* PdNi$_{6}$CuIn$_{4}$ (Pmm2): PET-OMat-S (machine-learned potential) formation energy from the elements -0.04 eV/atom
* La$_{2}$TiNiS$_{6}$ (Fm-3m): DFT (PBEsol) calculated density 5.005 g/cm^3, mean nearest-neighbour (NN) spacing 2.446 Å, unit cell dimension a 9.148 Å, mean bond length between the Ni site and its 6 nearest neighbours 2.237 Å
* Ag$_{6}$PAs (P4/mmm): DFT (PBEsol) calculated density 9.441 g/cm^3, mean nearest-neighbour (NN) spacing 2.838 Å, unit cell dimension a 4.048 Å, c-axis lattice parameter 8.085 Å, mean bond length between the Ag site and its 12 nearest neighbours 2.861 Å
* ZrSnSe$_{4}$, atomically thin sheet, biaxial strain ε$_{∥}$ = -1.5%: HSE06 hybrid DFT calculated direct gap E$_{g}$,dir 1.029 eV
* YSc$_{2}$AlN$_{4}$ (Cm), (100)-plane biaxial strain: +1.5%, cell clamped out of plane: DFT (PBEsol) calculated direct gap E$_{g}$,dir 1.270 eV
* Li$_{2}$SrTaNbSe$_{7}$ (Cmmm): SCAN (remark: doubtful: it includes the strain energy of another functional's geometry) formation energy from the elements -1.00 eV/atom
* YGaAl4N6 (Cm), -0.5% biaxial strain in the (001) plane: DFT (PBE) E(ε) − E(0) 0.653 meV per atom, average in-plane normal stress (+ tensile, − compressive) -1.671 GPa
* strontium titanium trioxide (P4mm): DFT (PBEsol) calculated density 5.176 g/cm^3, mean nearest-neighbour (NN) spacing 2.072 Å, unit cell dimension a 3.886 Å, c-axis lattice parameter 3.899 Å, mean bond length between the Sr site and its 8 nearest neighbours 2.728 Å [experimental value: SrTiO3 (tausonite, cubic perovskite, Pm-3m): density = 5.12 g/cm³]
* Al8AsP3Sb4 (R3m), at 4.5 GPa: CHGNet 0.3.0 (machine-learned potential) cell volume per atom 23.2 Å3/atom
* Ni$_{2}$AgCuPd$_{2}$ (Amm2): DFT (PBEsol) calculated density 9.190 g/cm^3, mean nearest-neighbour (NN) spacing 2.427 Å, unit cell dimension a 3.980 Å, b-axis length 5.288 Å, c-axis lattice parameter 8.613 Å, average distance from the Pd site to its first coordination shell 2.587 Å
* Zn3O2Se (Imm2): MACE-MPA-0 (machine-learned potential) formation energy from the elements -1.18 eV/atom
* MgLaLuO$_{4}$ (I4mm): vdW-DF-C09 m$_{e}$* 0.57 mₑ
* VNiSi (F-43m), +4.5% biaxial strain in the (111) plane, other dimensions held: DFT (PBEsol) net spin moment 0.32 Bohr magnetons per atom
* Ga$_{2}$TeS (R-3m): DFT (PBEsol) cell volume per atom 20.8 Å3/atom
* dimagnesium silicate (P-3m1), biaxial ε$_{∥}$ = +3%, (10-10) plane: rigid-ion Morse (force field) lowest optical phonon frequency at Γ (imaginary shown as negative) 86.29 cm-1
* Mn4Fe8Ge3Si (R-3m): DFT (PBE) unit cell dimension a 4.005 Å, c-axis lattice parameter 39.29 Å
* IrPdSi$_{2}$ (Pmn2$_{1}$): rSCAN DOS within ~0.2 eV of E$_{F}$ 0.157 states/eV per atom
* AlGaO$_{3}$ (R3c), biaxial ε$_{∥}$ = +1.2%, (0001) plane: DFT-LDA cell volume per atom 9.0 Å3/atom
* PbSnO$_{2}$ (P4/nmm): PBE+D3(BJ) lowest optical phonon frequency at Γ (imaginary shown as negative) 38.57 cm-1
* InTiF$_{4}$ (P-43m): CHGNet 0.3.0 (machine-learned potential) cell volume per atom 26.1 Å3/atom
* Rb$_{2}$AgTaS$_{4}$ (Fddd): HSE06@PBE calculated electronic band gap 3.71 eV
* BiSb$_{5}$Te$_{9}$, atomically thin sheet: DFT (PBE) unit cell dimension a 4.329 Å, b-axis length 22.54 Å, mean nearest-neighbour (NN) spacing 3.052 Å, vertical height h between the lowest and highest atoms 7.492 Å
* SrCaRu$_{2}$O$_{6}$ (Imm2): DFT (PBEsol) DOS within ~0.2 eV of E$_{F}$ 0.558 states/eV per atom, spin polarization around the Fermi energy -18.52 %, max. atomic spin moment m$_{s}$ 1.218 μ_B
* KSnAs (P63/mmc): DFT (PBEsol) cell volume per atom 32.7 Å3/atom [experimental value: KSnAs (P63mc): volume = 31.21 Å³/atom (diffraction)]
* elpasolite Cs$_{2}$LiLaI$_{6}$: r2SCAN meta-GGA calculated electronic band gap 3.69 eV
* NbSnBi (Cc): PET-OMat-S (machine-learned potential) lowest optical phonon frequency at Γ (imaginary shown as negative) 51.44 cm-1
* Cu2BiSb (P-6m2): PET-OMAD-S (machine-learned potential) lowest optical phonon frequency at Γ (imaginary shown as negative) 79.33 cm-1
* Cd$_{2}$HgS$_{2}$Se (Imm2): Stillinger-Weber (force field) (remark: without LO-TO splitting) ω$_{max}$(Γ) 372 cm-1
* lead metastannate (Amm2): DFT (PBEsol) cell volume per atom 13.8 Å3/atom [experimental value: PbSnO3 (Fd-3m): volume = 15.39 Å³/atom (diffraction)]
* Cr$_{3}$Co$_{3}$Ir$_{2}$ (P-6m2): r2SCAN meta-GGA DOS within ~0.2 eV of E$_{F}$ 1.019 states/eV per atom
* titanium(IV) oxide (P3$_{2}$21), biaxial ε$_{∥}$ = +1.6%, (0001) plane: GFN1-xTB (tight binding) calculated electronic band gap 3.12 eV [experimental value: unstrained TiO2 (anatase, I41/amd): band gap = 3.2 eV]
* CrBiO4 (Cmcm): SevenNet-0 (machine-learned potential) (remark: without LO-TO splitting) ω$_{max}$(Γ) 488 cm-1